Calculated properties

1. NbMoS4 in Cm, sheet, 1 layer: optB88-vdW density of states within about 0.2 eV of the Fermi level 0.500 states/eV per atom
2. trigonal ordered HfS1.6Se0.4 in P-3m1, trigonal, I atom occupying a Se lattice site (ISe), 1/6 substitution: PBE+D3(BJ) lattice constant a 3.627 Å, lattice constant c 29.30 Å, mean distance from the doped site to its 3 nearest neighbours 2.948 Å, change in volume per atom 0.891 %
3. Ga2PAs in C2: DFT (PBEsol) theoretical widest gap near the Fermi level 0.760 eV, theoretical gap between filled and empty levels 0.760 eV; vs experimental value: Ga2PAs (alloy, F-43m): band gap = 2.0 eV (300 K)
4. NiIr in P4/mmm: DFT (PBEsol) resistivity times mean free path, ρλ (along c) 5.276 10⁻¹⁶ Ω m²
5. tetragonal ordered CdS0.5Se0.5 in P-4m2, tetragonal, Cl atom occupying a S lattice site (ClS), 1-in-8 doping, with +3% equibiaxial strain parallel to (001): DFT (PBEsol) theoretical widest gap near the Fermi level 0.553 eV, theoretical gap between filled and empty levels 0.000 eV
6. InScO3 in R32: DFT (PBEsol) lattice constant a 5.408 Å, lattice constant c 14.47 Å, density 5.649 g/cm³, mean distance to the nearest neighbour 2.096 Å, mean distance from In to its 6 nearest neighbours 2.196 Å
7. orthorhombic O4SnV in Cmmm, orthorhombic: DFT (PBEsol) volume 11.0 Å³/atom
8. Janus PtSSe, 2D form, 1 monolayer: DFT (PBE) theoretical band gap 1.53 eV
9. Mo3S8Ta, 2D form: DFT (PBEsol) (remark: doubtful) density of states within about 0.4 eV of the Fermi level 0.308 states/eV per atom
10. orthorhombic N2OTi2 in Cmc2_1, orthorhombic: WC (remark: doubtful) hole mass (harmonic mean over directions) 1.737 m_e
11. tetragonal Al2CoCu (110) in P4/mmm, tetragonal, 8.0-Å-thick slab: RPBE (remark: doubtful: it includes the strain energy of another functional's geometry) surface energy 1.28 J/m2
12. hexagonal B4MoNb in P6/mmm, hexagonal: SevenNet-l3i5 (machine-learned potential) volume 9.1 Å³/atom
13. m-O2Zr (001), 5.3-Å-thick slab: MACE-MPA-0 (machine-learned potential) surface energy 0.92 J/m2; vs experimental value: O2Zr (monoclinic, P21/c): mean surface energy = 3.4 J/m² (surface enthalpy, anhydrous surface, averaged over facets, calorimetry on nanoparticles)
14. Si2GeN4 in P21/m, (010) surface, 7.5 Å film: DFT (PBE) electron affinity 4.94 eV
15. trigonal BaSi2 (11-20), 6.1-Å-thick slab: DFT (PBEsol) density of states within about 0.2 eV of the Fermi level 0.534 states/eV per atom
16. wurtzite GaSb in P6_3mc, hexagonal: HSE06@PBE theoretical band gap 0.68 eV; vs experimental value: GaSb (P63mc): band gap = 0.84 eV (nanostructure, monochromated valence EELS onset)
17. MnFe2 in P-3m1, (0001) surface, 4.8 Å film: DFT (PBEsol) mean distance to the nearest neighbour 2.232 Å, distance between the film's outermost nuclei 3.508 Å, shortest distance between two atoms 1.996 Å
18. BiCsF6, film with its surfaces parallel to the (11-20) planes, around 8 angstroms thick, outermost fluorine swapped out for hydrogen: HSE06@PBE theoretical band gap 5.52 eV
19. YBi2SbS6 in Cm: PBE+D3(BJ) hole mass (harmonic mean over directions) 0.930 m_e
20. orthorhombic Ag2Na2OTe (100) in Cmm2, orthorhombic, 12.2-Å-thick slab: DFT (PBE) electron affinity 3.12 eV
21. trigonal Al2H8Mg in P-3m1, trigonal, 2D form, 1 monolayer: PBE+D3(BJ) formation energy 0.04 eV/atom
22. hexagonal AsTi (11-20) in P6_3/mmc, hexagonal, 3.7-Å-thick slab: PW91 work function 4.76 eV
23. half-Heusler BiPtSc: DFT (PBEsol) volume 22.3 Å³/atom
24. monoclinic Br2CsI4RbSn in Cm, monoclinic: SevenNet-0+D3(BJ) (machine-learned potential) formation energy -1.34 eV/atom